DFT results

Hf2Pt [I4/mmm] by r2SCAN meta-GGA → formation energy -0.80 eV/atom
β-lithium orthotantalate by HSE06 hybrid DFT → calculated minimum direct band gap 6.38 eV, bandgap calculated with spin–orbit coupling (SOC) 6.26 eV, theoretical density 5.92 g/cm^3, E_compound − E_competing phases -21 meV/atom [measured: smallest direct gap 4.85 eV (diffuse reflectance)]
trigonal TiVN [P31m], spin-orbit: if heavy by r2SCAN meta-GGA → ω_log (r2SCAN, with any SOC correction) 32.1 meV, r2SCAN London penetration depth λL in the clean limit, including any SOC correction 98 nm, clean-limit coherence length (r2SCAN, with any SOC correction) 710 nm, product λ⟨ω²⟩ of EPC constant and mean square phonon frequency in r2SCAN, with any SOC correction 583 meV²
Hf2BN [Cmcm] by r2SCAN meta-GGA → formation energy -1.34 eV/atom
tetragonal TiMnGa2 [P4/mmm] by r2SCAN meta-GGA → formation energy -0.37 eV/atom
tetragonal SrCdBi2 [I4/mmm] by r2SCAN meta-GGA → theoretical density 8.07 g/cm^3, E_compound − E_competing phases -4 meV/atom, cohesive energy 2.44 eV/atom, D(EF) 0.21 per eV per atom [measured: density 8.35 g/cm³ (SrZnBi2 type, single crystal, X-ray density, X-ray diffraction)]
Sr2VO4 [I4/mmm] by r²SCANh → net spin moment 0.00 μB per atom
tetragonal HfTaSe [P4/nmm], spin-orbit: if heavy by the Boltzmann equation for a metal (on r²SCAN's electron-phonon coupling, with PBEsol's spin-orbit correction) (remark: relaxed again to a c axis 6% longer than its try's) → resistivity due to phonon scattering at 300 K, calculated with the r2SCAN functional and any correction for spin-orbit interaction 68.90 uOhm cm, electron MFP at 300 K (r²SCAN, incl. SOC correction if any) 3.5 nm
monoclinic Bi(TeO3)I [P2_1/c] by HSE06 hybrid DFT → calculated bandgap 3.30 eV
hexagonal NaNbO2 [P6_3/mmc] by r2SCAN meta-GGA → high-frequency dielectric constant ε∞ (r2SCAN) 7.73
monoclinic Ba2CaGe2N2 [P2_1/m] by r2SCAN meta-GGA → ħω_p (r²SCAN) 2.11 eV, line resistivity at 8 nm linewidth and 300 K (square cross-section, r2SCAN) 23.7 uOhm cm, Ziman resistivity ρe-ph at T = 77 K (r²SCAN) 7.92 uOhm cm, Drude mean free time of electrons at 300 K from the r2SCAN functional 21.1 fs, phonon-limited (1/ρ)(dρ/dT) at T = 300 K from r2SCAN 0.386 % per K, resistivity anisotropy ρ_max/ρ_min 94.70
orthorhombic MgAl2SiN4 [Pmn2_1], temperature: 900, bands: hse06, carriers: holes, doping: 19 by derived from AMSET without the carriers' screening of phonons (r²SCAN's bands fitted to HSE06's, with spin-orbit coupling), and from the phonons' Boltzmann equation (r²SCAN+rVV10) → figure of merit zT at 900 K and optimal hole doping, with κl scaled from its 300 K value 0.015